DFT (PBEsol) predicts that BaPbSe2 (P63/mmc) has a ΔE_f of -1.26 eV atom⁻¹.

r2SCAN+D4 gives Cd3BAsO3 (P63/mmc) (remark: doubtful: it includes the strain energy of another functional's geometry) a ΔE_f of -1.28 eV atom⁻¹.

PET-OMat-S (machine-learned potential) predicts that TaPdS2 (R-3m) (remark: without LO-TO splitting) has a highest phonon wavenumber at q = 0 (without LO–TO splitting) of 429 cm-1.

r2SCAN+rVV10 gives MoI3 (C2/m) a highest phonon frequency at q = 0 for the cell used in the calculation of 209.5 cm-1 and a largest local spin magnetic moment μ_spin of 2.444 μ_B.

r2SCAN meta-GGA gives Mg4BiPN6 (Cm) a mass density of 4.619 g cm⁻³, an average distance from each atom to its closest neighbor of 1.884 angstrom, a unit cell dimension a of 5.812 angstrom, a unit-cell parameter b of 10.03 angstrom, a lattice constant c of 5.198 angstrom and a β angle of the conventional unit cell of 90.52 deg.

r2SCAN meta-GGA gives Ag2InBS4 (I-4) (under biaxial strain of +3% in the (001) plane, other dimensions fixed) (remark: without LO-TO splitting) a highest phonon wavenumber at q = 0 (without LO–TO splitting) of 556 cm-1.

HSE06 hybrid DFT gives CuAl2 (P21/m) a V/N of 14.6 Å^3/atom. When CuAl2 (I4/mcm) is measured, the volume is 14.96 Å³/atom (diffraction).

DFT (PBEsol) gives Nb2VMoC4 (R3m) a lowest q = 0 optical phonon frequency ν_opt (minus sign if imaginary) of 76.31 cm-1.